1. Ge4Sn2SeTe5 (space group P3m1): DD-r²SCANH theoretical band gap 0.62 eV
2. cubic Au-Cu compound Au7Cu (space group Fm-3m): LAK density of states within about 0.2 eV of the Fermi level 0.286 states/eV per atom
3. tetragonal sodium cadmium tin sulfide Na2CdSnS4 (space group I-4): HSE theoretical smallest direct gap 3.015 eV
4. WMoCuPt (space group Pmmm): LDA density of states within about 0.2 eV of the Fermi level 0.735 states/eV per atom, mean Fermi velocity 4.275 10⁵ m/s
5. tetragonal cadmium zinc sulfide Cd2Zn3S5 (space group I-4m2): r²SCAN0 theoretical band gap 3.64 eV
6. Sc3CuAl3Ge2 (space group P-62m): GGA-PBEsol phonon-limited resistivity at 300 K 31.9 μΩ cm
7. rhombohedral Cu-Pd-Ni compound CuPd3Ni4 (space group R-3m): r²SCAN+rVV10 density of states within about 0.4 eV of the Fermi level 0.750 states/eV per atom, spin polarisation near the Fermi level -58.00 %, largest spin moment on one atom 0.943 μB
8. FrRbSe4 (space group C2/m): GGA-PBEsol formation energy -0.60 eV per atom
9. hexagonal Y-Cu-Zn compound YCu2Zn3 (space group P6/mmm): SevenNet-l3i5 (machine-learned potential) elastic constant C44 31.11 GPa, Poisson's ratio (Hill average) 0.333, longitudinal speed of sound in a polycrystal 4.414 km/s, transverse speed of sound in a polycrystal 2.208 km/s, elastic Debye temperature 291.2 K
10. orthorhombic Co-Pt compound CoPt2 (space group Immm): PET-OMat-S (machine-learned potential) volume 14.3 Å³ per atom
11. tetragonal strontium magnesium hydride SrMg2H6 (space group P4/mmm): N12 elastic Debye temperature 509.6 K
12. W4Si3Ge5 (space group Imm2): GGA-PBEsol (remark: without LO-TO splitting) highest zone-center phonon 363 cm⁻¹
13. orthorhombic scandium gallium aluminum nitride ScGaAl2N4 (space group Pmm2), (001) plane strained biaxially by +2%, remaining dimensions unchanged: mBEEF theoretical smallest direct gap 3.249 eV
14. orthorhombic Pt-Cd compound Pt5Cd (space group Cmmm): GGA-PBEsol elastic Debye temperature 259.2 K
15. CaNi4SiP2 (space group P4/mmm): LDA density of states within about 0.2 eV of the Fermi level 0.560 states/eV per atom
16. Ca2Mg4Pd3Pt (space group Amm2): GGA-PBEsol formation energy -0.58 eV per atom
17. monoclinic Ag2Ga2STe3 (space group C2): HISS+SOC lowest optical phonon at the zone centre (negative if imaginary) 35.96 cm⁻¹
18. HfAg2 (space group P4/nmm): HSE shear modulus (Hill average) 40.92 GPa, Young's modulus (Hill average) 107.8 GPa, elastic constant C11 155.2 GPa, elastic constant C12 58.84 GPa, elastic constant C13 86.02 GPa, elastic constant C33 114.4 GPa
19. trigonal zirconium titanium tin sulfide ZrTiSnS6 (space group P3m1), +2% axial strain in the [11-20] direction: PET-OMAD-S+D3(BJ) (machine-learned potential) lowest optical phonon at the zone centre (negative if imaginary) 33.88 cm⁻¹
20. Ni2CuPb (space group I4/mmm): HSE volume 13.8 Å³ per atom
21. cubic BAs (space group F-43m): LDA volume 13.3 Å³ per atom; vs experiment: volume = 13.63 Å³/atom (diffraction)
22. cubic zirconium cobalt boride ZrCo3B (space group Pm-3m), keeping the ZrRh3B lattice: r²SCAN lowest optical phonon at the zone centre (negative if imaginary) 109.3 cm⁻¹
23. rhombohedral SrB2HfO6 (space group R-3c), keeping the BaB2HfO6 lattice: DD-PBE0 theoretical smallest direct gap 8.177 eV
24. rhombohedral scandium tin selenide Sc2SnSe (space group R-3m): r²SCAN-L (remark: doubtful: it relaxed to a cell whose proportions differ from the given one's by over 8%) density of states within about 0.2 eV of the Fermi level 0.384 states/eV per atom, mean Fermi velocity 4.130 10⁵ m/s
25. monoclinic K2Cd2OSe2 (space group C2/m), under biaxial strain of -1.5% in the (010) plane: r²SCAN+rVV10 energy relative to the unstrained cell 1.972 meV/atom, mean in-plane stress, positive in tension -0.875 GPa
26. PtAl5 (space group P-3m1): r²SCAN resistivity times mean free path, ρλ (along c) 8.151 10⁻¹⁶ Ω m²
27. cubic Nb-Fe compound Nb3Fe (space group Fm-3m): GGA-PBEsol (remark: without LO-TO splitting) highest zone-center phonon 236 cm⁻¹
28. tetragonal cesium calcium phosphide CsCaP (space group P4/nmm): r²SCAN lowest optical phonon at the zone centre (negative if imaginary) 49.73 cm⁻¹, mean electronic relative permittivity 5.247, long-wavelength refractive index (mean over directions) 2.291, birefringence (extraordinary less ordinary index) -0.047
29. tetragonal Ta-Nb-Mo compound TaNbMo6 (space group P4/mmm), under biaxial strain of -1% in the (100) plane: r²SCAN volume 16.0 Å³ per atom
30. orthorhombic cadmium diphosphide: HSE volume 23.5 Å³ per atom; vs experiment: volume = 23.07 Å³/atom (diffraction)
31. tetragonal zirconium titanium niobium germanide Zr4TiNb3Ge4 (space group I-42m): GGA-PBEsol theoretical band gap 0.00 eV
32. CdHgS2 (space group P-4m2), 2 + 2 superlattice: HSE theoretical band gap 1.21 eV